DFT results

At the GGA-PBEsol level, a Te dopant on a Bi site in SrZnBiF [P4/nmm] (1 in 8) shows a calculated energy gap between occupied and unoccupied states of 0.000 eV.
According to r²SCAN+rVV10, a Ba dopant on a Sr site in Sr₂Pt₃Sn [R3̄m] (1 in 8) has a near-Fermi-level density of states (DOS, window half-width ≈ 0.4 eV) of 0.432 states/eV per atom.
According to DFT-LDA, a Cd dopant on a Zn site in Sc₂RuZn₄ [P4/nmm] (1 in 16) (remark: doubtful: it includes the strain energy of another functional's geometry) has a substitution energy of 0.50 eV.
According to r²SCAN, RhIn6 [P4/mmm] (remark: doubtful: the k-mesh, or the interpolation on it, may be too coarse) has a cell parameter a of 4.576 Å and a c-axis length of 8.014 Å.
According to r²SCAN, a (001)-oriented surface of V₁₁Ru [Immm] (12.5 Å film) has a surface energy of 2.87 J m-2.
At the optB86b-vdW level, a (110)-oriented surface of CeSi₂ [I4₁/amd] (10.0 Å film) (remark: doubtful: the average over energy may be far from the value at the Fermi level itself, and can even change the other way) shows a near-Fermi-level density of states (DOS, window half-width ≈ 0.2 eV) of 2.169 states/eV per atom.
At the HISS level, a sheet of ZrSn3S7Se [Pm] (2 layers) shows a calculated band gap of 1.50 eV.
According to HISS, Ba₂LaRuO₆ [P1̄] (remark: not the ground state) has a calculated largest energy gap near the Fermi level of 3.241 eV, a calculated energy gap between occupied and unoccupied states of 3.241 eV and a highest spin magnetic moment among all atomic sites of 2.015 μ_B. Experimentally, it has an ordered moment of 1.96 μB (powder, for Ru, neutron diffraction).
At the r²SCAN+SOC level, a (110)-oriented surface of CaYPt₂ [Amm2] (10.0 Å film) shows a near-Fermi-level density of states (DOS, window half-width ≈ 0.2 eV) of 0.476 states/eV per atom.
At the PET-OMat-S (machine-learned potential) level, TaVIrCo2 [Cmmm] shows an isotropic aggregate VS of 2.586 km s⁻¹ and a Debye temperature derived from elastic moduli of 364.5 K.
At the HISS level, Cl substituting for Se (site 2 of 2) in Pt3Se4 [R-3m] (1 in 16) shows a near-Fermi-level density of states (DOS, window half-width ≈ 0.4 eV) of 0.227 states/eV per atom.
At the GGA-PBEsol level, a (101̄0)-oriented surface of Sc₄RhInGa₂ [R3̄m] (4.1 Å film) shows a work function Φ of 3.52 eV.